* trigonal PbInO3 in P-31m, #162: DFT (PBEsol) elastic constant C44 8.12 GPa, polycrystalline Poisson's ratio ν (Hill average) 0.357, longitudinal sound speed in the polycrystalline material 3.611 km/s, transverse acoustic velocity vT in polycrystalline form 1.703 km/s, Debye temperature derived from elastic moduli 215.9 K
* trigonal Al2MoTi3 in P-3m1, #164: EAM (force field) elastic constant C44 24.75 GPa, polycrystalline Poisson's ratio ν (Hill average) 0.365, longitudinal sound speed in the polycrystalline material 5.611 km/s, transverse acoustic velocity vT in polycrystalline form 2.586 km/s, Debye temperature derived from elastic moduli 333.0 K
* trigonal PbSn3Cs4Sb4 in P3m1, #156: PET-MAD-S 1.6 (machine-learned potential) elastic constant C44 14.27 GPa, highest phonon frequency at q = 0 for the cell used in the calculation 150.6 cm-1, alloy formation enthalpy from the P3m1 parent compounds CsSnSb and CsPbSb 0.665 meV/atom, polycrystalline Poisson's ratio ν (Hill average) 0.279, longitudinal sound speed in the polycrystalline material 2.579 km/s, transverse acoustic velocity vT in polycrystalline form 1.429 km/s
* rhombohedral ordered YSc0.5Ga0.5N2 in R3m, #160: PET-OMAD-S+D3(BJ) (machine-learned potential) elastic constant C44 89.43 GPa, polycrystalline Poisson's ratio ν (Hill average) 0.296, longitudinal sound speed in the polycrystalline material 7.114 km/s, transverse acoustic velocity vT in polycrystalline form 3.830 km/s, Debye temperature derived from elastic moduli 556.9 K
* tetragonal Pd5YTe in P4/mmm, #123: DFT (PBEsol) elastic constant C44 57.07 GPa, polycrystalline Poisson's ratio ν (Hill average) 0.374, longitudinal sound speed in the polycrystalline material 4.363 km/s, transverse acoustic velocity vT in polycrystalline form 1.958 km/s, Debye temperature derived from elastic moduli 251.8 K
* cubic PtLaSb in F-43m, #216: r2SCAN meta-GGA elastic constant C44 17.53 GPa, polycrystalline Poisson's ratio ν (Hill average) 0.364, longitudinal sound speed in the polycrystalline material 3.688 km/s, transverse acoustic velocity vT in polycrystalline form 1.706 km/s, Debye temperature derived from elastic moduli 191.6 K
* tetragonal ordered Mg0.75Cd0.125Zn0.125Te in P4/mmm, #123: MACE-MPA-0 (machine-learned potential) elastic constant C44 21.52 GPa, polycrystalline Poisson's ratio ν (Hill average) 0.279, longitudinal sound speed in the polycrystalline material 3.735 km/s, transverse acoustic velocity vT in polycrystalline form 2.069 km/s, Debye temperature derived from elastic moduli 229.1 K
* tetragonal Ga2CdGeAs4 in I-42m, #121: DFT (PBEsol) elastic constant C44 45.65 GPa, polycrystalline Poisson's ratio ν (Hill average) 0.269, longitudinal sound speed in the polycrystalline material 4.513 km/s, transverse acoustic velocity vT in polycrystalline form 2.538 km/s, Debye temperature derived from elastic moduli 292.3 K
* Mg9InSi2 in P4/mmm: SevenNet-0 (machine-learned potential) elastic constant C44 8.49 GPa, polycrystalline Poisson's ratio ν (Hill average) 0.389, longitudinal sound speed in the polycrystalline material 4.501 km/s, transverse acoustic velocity vT in polycrystalline form 1.917 km/s, Debye temperature derived from elastic moduli 234.9 K
* hexagonal CdSe: r2SCAN meta-GGA elastic constant C44 12.93 GPa, polycrystalline Poisson's ratio ν (Hill average) 0.368, longitudinal sound speed in the polycrystalline material 3.611 km/s, transverse acoustic velocity vT in polycrystalline form 1.651 km/s, Debye temperature derived from elastic moduli 180.3 K [measured: C44 = 13.2 GPa, Poisson's ratio = 0.37, longitudinal speed of sound = 3.63 km/s, transverse speed of sound = 1.59 km/s, Debye temperature = 182 K]
* rhombohedral SnBaNa2Br6 in R3, #146: MACE-MPA-0 (machine-learned potential) elastic constant C44 7.29 GPa, polycrystalline Poisson's ratio ν (Hill average) 0.333, longitudinal sound speed in the polycrystalline material 2.523 km/s, transverse acoustic velocity vT in polycrystalline form 1.264 km/s, Debye temperature derived from elastic moduli 128.1 K
* tetragonal ordered HgS0.6Te0.4 in I-4m2, #119: MACE-MPA-0 (machine-learned potential) elastic constant C44 20.17 GPa, polycrystalline Poisson's ratio ν (Hill average) 0.349, longitudinal sound speed in the polycrystalline material 2.808 km/s, transverse acoustic velocity vT in polycrystalline form 1.351 km/s, Debye temperature derived from elastic moduli 144.2 K
* hexagonal Bi2CuSr2Li in P-6m2, #187: DFT (PBEsol) elastic constant C44 28.42 GPa, polycrystalline Poisson's ratio ν (Hill average) 0.206, longitudinal sound speed in the polycrystalline material 3.391 km/s, transverse acoustic velocity vT in polycrystalline form 2.063 km/s, Debye temperature derived from elastic moduli 224.8 K
* tetragonal Ga2Ag2La in I4/mmm, #139: SevenNet-l3i5 (machine-learned potential) (remark: doubtful: it relaxed to a cell whose proportions differ from the given one's by over 8%) elastic constant C44 28.38 GPa, polycrystalline Poisson's ratio ν (Hill average) 0.374, longitudinal sound speed in the polycrystalline material 3.601 km/s, transverse acoustic velocity vT in polycrystalline form 1.613 km/s, Debye temperature derived from elastic moduli 194.4 K
* CoNiGe2Si2 in R-3m: PET-OMat-S (machine-learned potential) elastic constant C44 40.09 GPa, polycrystalline Poisson's ratio ν (Hill average) 0.370, longitudinal sound speed in the polycrystalline material 5.558 km/s, transverse acoustic velocity vT in polycrystalline form 2.526 km/s, Debye temperature derived from elastic moduli 350.8 K
* tetragonal VCu2LiSe4 in P-42m, #111: PET-OMAD-S (machine-learned potential) elastic constant C44 3.02 GPa, polycrystalline Poisson's ratio ν (Hill average) 0.312
* Pd5AuIn2 in I4/mmm: PET-OMAD-S (machine-learned potential) elastic constant C44 75.94 GPa, polycrystalline Poisson's ratio ν (Hill average) 0.349, longitudinal sound speed in the polycrystalline material 4.261 km/s, transverse acoustic velocity vT in polycrystalline form 2.050 km/s, Debye temperature derived from elastic moduli 272.7 K
* hexagonal Zn2BeSeTe2 in P6_3mc, #186: MACE-MPA-0 (machine-learned potential) elastic constant C44 19.34 GPa, polycrystalline Poisson's ratio ν (Hill average) 0.303, longitudinal sound speed in the polycrystalline material 4.106 km/s, transverse acoustic velocity vT in polycrystalline form 2.184 km/s, Debye temperature derived from elastic moduli 247.0 K
* hexagonal Zn3LaMg2 in P6/mmm, #191: PET-OMat-S (machine-learned potential) elastic constant C44 36.60 GPa, polycrystalline Poisson's ratio ν (Hill average) 0.247, longitudinal sound speed in the polycrystalline material 4.332 km/s, transverse acoustic velocity vT in polycrystalline form 2.511 km/s, Debye temperature derived from elastic moduli 302.1 K
* cubic AlMo2Ti in F-43m, #216: DFT (PBEsol) elastic constant C44 92.01 GPa, direction-averaged ωp 3.714 eV, product of resistivity and electron mean free path, averaged over directions 11.97 10⁻¹⁶ Ω m², polycrystalline Poisson's ratio ν (Hill average) 0.389
* tetragonal Ir3Nb2Mg in P4/mmm, #123: PET-OMAD-S (machine-learned potential) elastic constant C44 104.0 GPa, polycrystalline Poisson's ratio ν (Hill average) 0.332, longitudinal sound speed in the polycrystalline material 4.620 km/s, transverse acoustic velocity vT in polycrystalline form 2.318 km/s, Debye temperature derived from elastic moduli 311.3 K
* rhombohedral ordered AlAs0.6Sb0.4 in R3m, #160: PET-OMAD-S (machine-learned potential) elastic constant C44 29.68 GPa, polycrystalline Poisson's ratio ν (Hill average) 0.269, Vickers hardness (empirical model) 4.838 GPa, longitudinal sound speed in the polycrystalline material 5.062 km/s, transverse acoustic velocity vT in polycrystalline form 2.844 km/s, Debye temperature derived from elastic moduli 321.0 K
* hexagonal LaFI2 in P6_3/mmc, #194: PET-MAD-S 1.6+D3(BJ) (machine-learned potential) elastic constant C44 6.64 GPa, polycrystalline Poisson's ratio ν (Hill average) 0.289
* tetragonal Pt4Ru in I4/m, #87: SevenNet-l3i5 (machine-learned potential) elastic constant C44 92.90 GPa, polycrystalline Poisson's ratio ν (Hill average) 0.375, longitudinal sound speed in the polycrystalline material 4.293 km/s, transverse acoustic velocity vT in polycrystalline form 1.922 km/s, Debye temperature derived from elastic moduli 260.5 K